Computed values

Q: What does DFT-LDA give for Cu3Te2 (space group P-3m1)?
A: The density of states within about 0.2 eV of the Fermi level is 0.356 states/eV per atom.

Task: estimate the vdW-DF2 result for As1 Ba1 Br1 Sr1 (space group R3m).
Answer: electron effective mass 0.23 electron masses

Q: What does rVV10 give for P2OS2 (space group Cmc21) (on the lattice of As2OS2)?
A: The lowest optical phonon at the zone centre (negative if imaginary) is 58.73 cm⁻¹.

Q: What does DFT-LDA give for Nb1 Pd8 Pt2 Ta1 (space group C2/m) (uniaxially strained by +4.5% along [100], zero transverse strain)?
A: The calculated band gap is 0.00 eV.

Task: estimate the r²SCAN result for ZnCd3In2P2N8 (space group P1).
Answer: density 6.479 g/cm³, mean distance to the nearest neighbour 1.846 Å, lattice constant a 5.438 Å, lattice constant b 5.877 Å, lattice constant c 6.466 Å and mean distance from Zn to its 4 nearest neighbours 2.072 Å

Task: estimate the PBEsol0 result for Ba1 Cu1 Lu1 Se3 (space group Cmcm).
Answer: calculated band gap 2.33 eV

Task: estimate the r²SCAN result for In1 Pt1 Zn1 (space group F4̄3m).
Answer: formation energy -0.48 eV per atom

Q: What does MACE-MPA-0+D3(BJ) (machine-learned potential) give for O6 Pb1 Sn1 Ti2 (space group I4mm)?
A: The volume is 13.9 Å³ per atom.

Q: What does r²SCAN give for Au2 Ca1 In2 (space group I4/mmm)?
A: The volume is 23.7 Å³ per atom.

Task: estimate the AM05+SOC result for Heusler FeCo2Ge (space group Fm-3m) (+1.6% uniaxial strain along [111], other dimensions held).
Answer: magnetic moment 1.38 μB per atom
Measurements on unstrained FeCo2Ge (Fm-3m) find a saturation moment per atom of 1.525 μB (polycrystal, magnetometry).

Task: estimate the MACE-MPA-0 (machine-learned potential) result for Hf2 Li1 Ti1 (space group P4/mmm).
Answer: volume 20.2 Å³ per atom

Task: estimate the r²SCAN result for CaYPt2 (space group P4/mmm) (+1.5% uniaxial strain along [001]).
Answer: lowest optical phonon at the zone centre (negative if imaginary) 70.17 cm⁻¹

Task: estimate the PET-OMat-S+D3(BJ) (machine-learned potential) result for Br3 Cl1 I8 (space group P1).
Answer: bulk modulus 9 GPa

Q: What does optB88-vdW give for Ca3ZnAl3Ge2 (space group P-62m)?
A: The calculated band gap is 0.00 eV.

Q: What does HSE give for Cs1 Ir1 S2 (space group R3m)?
A: The calculated band gap is 2.36 eV.

Q: What does r²SCAN give for Pt2 Sn1 Y1 (space group Fm3̄m)?
A: The density of states within about 0.2 eV of the Fermi level is 0.466 states/eV per atom, the mean Fermi velocity is 7.728 10⁵ m/s, the Drude plasma energy (mean over directions) is 6.255 eV and the resistivity times mean free path, ρλ (mean over directions) is 10.39 10⁻¹⁶ Ω m².

Task: estimate the mBEEF result for Ca1 Li2 S2 (space group P3̄m1) (remark: doubtful: it includes the strain energy of another functional's geometry).
Answer: formation energy -1.88 eV per atom

Task: estimate the AM05 result for Bi₂O₂S (bismuth oxysulphide) (space group P3̄m1) (+2% biaxial strain in (0001), no Poisson relaxation) (remark: without LO-TO splitting).
Answer: highest zone-center phonon 377 cm⁻¹

Task: estimate the GGA-PBEsol result for La2 Ni1 Sb1 (space group Amm2) (remark: without LO-TO splitting).
Answer: highest zone-center phonon 164 cm⁻¹

Task: estimate the r²SCAN result for Ba2CuAuO4 (space group P4/mmm) (remark: doubtful).
Answer: density of states within about 0.2 eV of the Fermi level 0.487 states/eV per atom

Task: estimate the r²SCAN result for Zr8LiPdAg2 (space group I4/mmm).
Answer: density 7.044 g/cm³, mean distance to the nearest neighbour 2.982 Å, lattice constant a 4.598 Å, lattice constant c 23.62 Å, mean distance from Pd to its 8 nearest neighbours 2.947 Å and mean distance from Li to its 8 nearest neighbours 2.947 Å

Task: estimate the GGA-PBEsol result for Ca1 Sr2 (space group I4/mmm).
Answer: mean Fermi velocity 2.481 10⁵ m/s, Drude plasma energy (mean over directions) 2.145 eV, Drude plasma energy (in the basal plane) 2.173 eV, Drude plasma energy (along c) 2.088 eV, resistivity times mean free path, ρλ (mean over directions) 21.31 10⁻¹⁶ Ω m² and resistivity times mean free path, ρλ (in the basal plane) 20.60 10⁻¹⁶ Ω m²

Task: estimate the GGA-PBEsol result for Cl6 Cs2 Ir1 Li1 (space group P3̄m1).
Answer: formation energy -1.50 eV per atom

Task: estimate the HSE result for Al3 In2 Zn1 (space group P4/mmm).
Answer: lowest optical phonon at the zone centre (negative if imaginary) 15.94 cm⁻¹